First-principles data

Within DFT-PBEsol, zinc blende ZnS ((001)-plane biaxial strain: -2%) is found to have a volume of 19 Å³ per atom. In the lab, unstrained ZnS (F-43m) shows a volume of 20.51 Å³/atom (diffraction).
Within HSE06@PBE, Zn2HfGeO6 (space group R-3) (on the lattice of Zn2HfSnO6) is found to have a calculated smallest direct gap of 4.151 eV.